{"compound": "PdAu3Tl2Sb2", "space_group": "Pm", "method": "PBEsol", "volume per atom [Å³/atom]": 22.4}
{"compound": "anosovite-type tantalum(V) nitride", "method": "r²SCAN", "magnetic moment per atom [μ_B/atom]": 0.00}
{"compound": "AlB2-type zirconium diboride", "method": "r2SCAN, for the best-conducting or the mean polarisation", "ħω_p of the lowest plasmon (most conductive polarisation or polarisation average) [eV]": 20.82}
{"compound": "MoBeZn", "space_group": "Imma", "method": "PBE", "magnetic moment per atom [μ_B/atom]": 0.00}
{"compound": "Li4Ti11B6O12", "space_group": "P321", "method": "r²SCAN", "mass density [g/cc]": 4.61, "energy relative to competing phases [meV per atom]": 5, "crystal binding energy relative to isolated atoms [eV per atom]": 6.28, "DOS at EF [per eV per atom]": 0.14}
{"compound": "antifluorite potassium telluride", "method": "r2SCAN+rVV10", "relative weight of four-phonon processes in the scattering of heat-conducting phonons at room temperature (r2SCAN Boltzmann transport) [%]": 13, "maximum directional lattice thermal conductivity at room temperature from the Boltzmann transport equation with r2SCAN [W/mK]": 2.88}
{"compound": "CuSiAsS", "space_group": "R3m", "method": "r²SCAN", "calculated band-gap energy [eV]": 0.39}
{"compound": "SrAlSnTaO6", "space_group": "R3m", "method": "HSE06", "calculated band-gap energy [eV]": 3.41}
{"compound": "NbMoTe2I2", "space_group": "Imm2", "method": "r2SCAN+rVV10", "calculated lowest direct bandgap [eV]": 0.67}
{"compound": "Ba2Se3S", "space_group": "Fmm2", "method": "r2SCAN+rVV10", "volume per atom [Å³/atom]": 30.2}
{"compound": "MgRh4Ir4", "space_group": "I4/mmm", "method": "r²SCAN", "volume per atom [Å³/atom]": 14.2}
{"compound": "Bi12SiO20", "space_group": "I23", "method": "r²SCAN", "volume per atom [Å³/atom]": 15.8, "expt.": "volume 15.63 Å³/atom (diffraction)"}
{"compound": "Ag4CuI4Br", "space_group": "I4", "method": "r2SCAN+rVV10", "volume per atom [Å³/atom]": 26.2}
{"compound": "ruthenium ditelluride (RuTe2)", "space_group": "Pa-3", "method": "r²SCAN", "mass density [g/cc]": 8.85, "energy relative to competing phases [meV per atom]": 11, "crystal binding energy relative to isolated atoms [eV per atom]": 4.00, "expt.": "density 9.066 g/cm³ (pyrite)"}
{"compound": "KScSe2", "space_group": "R-3m", "method": "PBEsol", "low-frequency dielectric constant": 15.1}
{"compound": "RbLuS2", "space_group": "R-3m", "method": "r2SCAN+rVV10", "mass density [g/cc]": 5.24, "energy relative to competing phases [meV per atom]": -209, "crystal binding energy relative to isolated atoms [eV per atom]": 5.02}
{"compound": "Na2Sr2PbO5", "space_group": "C2", "method": "r²SCAN", "magnetic moment per atom [μ_B/atom]": 0.00}
{"compound": "Na2MgSiS4", "space_group": "Pc", "method": "r2SCAN, for one domain at 0 K", "absolute c-axis piezoelectric strain coefficient d33 [pC/N]": 35.2}
{"compound": "BiAsTe2S", "space_group": "P3m1", "method": "r2SCAN, of the electrons alone, at long wavelengths", "refractive index (RI)": 4.723, "n_max − n_min": 1.803}
{"compound": "Nb3SiB5", "space_group": "P-62m", "method": "r²SCAN", "formation energy per atom [eV per atom]": -0.47}
{"compound": "PbHgF6", "space_group": "R-3", "method": "r2SCAN+rVV10", "volume per atom [Å³/atom]": 15.3}
{"compound": "K3NaH4", "space_group": "R-3m", "method": "the Bethe-Salpeter equation (on r2SCAN's bands)", "Bethe-Salpeter binding energy Eb of the first singlet exciton [eV]": 1.048, "energy separation from S1 to the first bright excitonic state [meV]": 13, "total oscillator strength of the lowest bright exciton [per nm³]": 7.58, "f_osc (first bright exciton, optimal polarization) [per nm³]": 11.4, "singlet–triplet energy gap ΔEST [meV]": 374.1}
{"compound": "KLa2CuTeS3", "space_group": "Cmcm", "system": "element: Cu", "method": "PBEsol, harmonic", "one-dimensional root mean square displacement of copper atoms at 298 K (PBEsol) [Å]": 0.142}
{"compound": "β-bismuth arsenate", "method": "r2SCAN, averaged at 300 K", "average effective mass of holes [m₀]": 1.27}